Computed values

Compound & Space group & System & Method & Remark & Calculated band gap Eg [eV] & observed \\
\hline
hexagonal tin germanide SnGe & P63mc & -0.8% uniaxial strain along [11-20] & HSE06 & doubtful: the step to a band edge, which was taken from another method's bands, may not hold here & 0.00 & - \\
cubic sodium lanthanum tin oxide NaLaSn2O6 & Fm-3m & - & HSE06 & - & 3.49 & - \\
ScHO2 & Cmc21 & - & GW (G₀W₀@PBE) & - & 6.83 & - \\
hcp nickel & P63/mmc & - & TPSS & - & 0.00 & Ni (Fm-3m): band gap 0 eV (a metal, no gap) \\
tetragonal SbMnO3 & I4mm & - & r2SCAN+rVV10 & - & 0.21 & - \\
kesterite-type CZGSe & - & -0.75% biaxial strain in the (001) plane & PBE & doubtful: the gap is so narrow that the bands may be crossed or inverted & 0.11 & unstrained Cu2ZnGeSe4 (I-4): band gap 1.38 eV (powder, diffuse reflectance) \\
monoclinic intermetallic CoCuAl5 & Cm & -1% biaxial strain in the (010) plane & PBEsol & - & 0.00 & - \\
carbon & - & free-standing 2D crystal, -1% biaxial strain in its plane & GFN1-xTB (tight binding) & - & 0.00 & - \\
monoclinic Ga2PAs & Cm & -1.5% uniaxial strain along [100] & HSE06@PBE & - & 1.57 & unstrained GaP0.5As0.5 (alloy, F-43m): band gap 2.05 eV \\
cubic gold indium selenide AuIn5Se8 & F-43m & - & PBEsol & - & 0.00 & - \\
Pt4InGa & P-6m2 & on the lattice of Ni4InGa & LDA & - & 0.00 & - \\
ScInAl2N4 & Pm & +1% biaxial strain in the (100) plane & PBE & - & 2.14 & - \\